First-principles data

LDA run on MgHg2S3 [Imm2] finished: computed VBM–CBM gap = 0.42 eV
DD-RSH-CAM run on NaYBi2O6 [R3] finished: computed VBM–CBM gap = 2.19 eV
r²SCAN run on rhombohedral O1 Ta1 [R-3m], at 4 GPa finished: computed VBM–CBM gap = 0.00 eV
optB88-vdW run on Ga2Si2S3O3 [P1], on the lattice of Al2Si2S3O3 finished: computed VBM–CBM gap = 1.80 eV
MS-PBEl run on tetragonal Al4 Cu3 Ti1 [P4/mmm] finished: computed VBM–CBM gap = 0.00 eV
DD-RSH-CAM run on monoclinic Al1 B2 In1 N4 [Pm], using the GaAlB2N4 cell parameters finished: computed VBM–CBM gap = 4.61 eV
r²SCAN run on orthorhombic Hf2 Mg3 Ni6 Zr1 [Immm] finished: computed VBM–CBM gap = 0.00 eV
GW (G₀W₀@HSE06) run on triclinic Cu2 S3 Se1 Sn1 Zn1 [P1], +2% [010] uniaxial strain, lateral dimensions fixed finished: computed VBM–CBM gap = 0.97 eV
vdW-DF2 run on LaSn2 [P-3m1], on the lattice of SrSn2 finished: computed VBM–CBM gap = 0.00 eV
HSE06 run on rhombohedral Hf2 Rh1 Ti3 [R-3m] finished: computed VBM–CBM gap = 0.00 eV
HSE06 run on tetragonal Ru2 W1 Zn1 [P4/mmm] finished: computed VBM–CBM gap = 0.00 eV
B1WC run on rhombohedral O2 Rb1 Rh1 [R-3m] finished: computed VBM–CBM gap = 2.86 eV
HSE06 run on tetragonal Cu4 Ti3 [I4/mmm], under uniaxial strain of +0.5% in the [001] direction finished: computed VBM–CBM gap = 0.00 eV
HSE06 run on Mg3PdZn2 [P4/mmm] finished: computed VBM–CBM gap = 0.00 eV
PBEsol run on B3As2Sb [Imm2] finished: computed VBM–CBM gap = 0.74 eV
SCAN+rVV10 run on hexagonal Cl1 Sb1 Se1 [P63mc] finished: computed VBM–CBM gap = 1.05 eV
rev-vdW-DF2 run on InGa4AlNAs5 [Cm], on the lattice of InGa4AlNP5 finished: computed VBM–CBM gap = 0.00 eV
r²SCAN+SOC run on Ag4Au2TaNbSe7S [Pm] finished: computed VBM–CBM gap = 1.38 eV
r²SCAN+SOC run on monoclinic Hf1 S3 Te1 Zr1 [Cm], +1.5% biaxial (100) strain at constant perpendicular cell length finished: computed VBM–CBM gap = 0.31 eV
r²SCAN+rVV10 run on monoclinic As1 Ga1 In1 P1 [Pm] finished: computed VBM–CBM gap = 0.69 eV
HSE06 run on wolframite-type GaTaO4 [P2/c], (001) biaxial strain, ε = +2.4% finished: computed VBM–CBM gap = 5.15 eV; vs experimental value: unstrained GaTaO4 (P2/c): band gap 4.61 eV (powder, diffuse reflectance)
HSE06 run on monoclinic Ga6 N1 P3 Sb2 [Cm] finished: computed VBM–CBM gap = 0.00 eV
r²SCAN run on ZrTiZn4 [F-43m] finished: computed VBM–CBM gap = 0.00 eV
HSE06+D3 run on monoclinic F [C2/m] finished: computed VBM–CBM gap = 6.15 eV